As substituting for S (site 2 of 4) in Ag2ZnSiS4 [Pc] (1 in 16) was studied in PBEsol, where its ΔE_sub equals 1.96 eV.
The Te_Nb defect in Ba2LaNbO6 [C2/m, no. 12] (1-in-4 replacement) was studied in PBEsol (remark: doubtful), where its ΔE_sub equals 6.43 eV.
Measurements on KBr (Fm-3m) find an electron affinity of 0.9 eV (published photoelectric threshold minus luminescence-excitation gap). a NaCl-type KBr(0 0 1) slab (9.8 Å slab) was studied in PBEsol, where its EA equals 1.60 eV.
The Bi_Tc defect in SrTcO3 [C2/m, no. 12] (1-in-6 replacement) was studied in TM, where its net magnetic moment of the simulation cell (spin only) equals 0.001 Bohr magnetons and its maximum local spin moment equals 0.000 Bohr magnetons.
The (001) surface of Ca2LaSbO6 [P21/c] (4.1 Å film) was studied in HISS+SOC, where its computed E_g^dir equals 3.874 eV.
Within r²SCAN+D3(BJ), an isolated sheet of WSSe [Pm, no. 6] (layer number N = 1) is found to have an average electron effective mass of 0.35 m_0.
The Pb_In defect in InSnSb [P3m1, no. 156] (1-in-9 replacement) was studied in r²SCAN+rVV10 (remark: doubtful: it includes the strain energy of another functional's geometry), where its ΔE_sub equals 0.28 eV.
The F_O defect (6-fold site) in tetragonal double perovskite Ba2HoTaO6 (doped with 16.7% fluorine) was studied in HSE06 (remark: doubtful), where its computed widest gap in the density of states around E_F equals 5.109 eV, its net magnetic moment of the simulation cell (spin only) equals 3.667 Bohr magnetons and its maximum local spin moment equals 3.883 Bohr magnetons.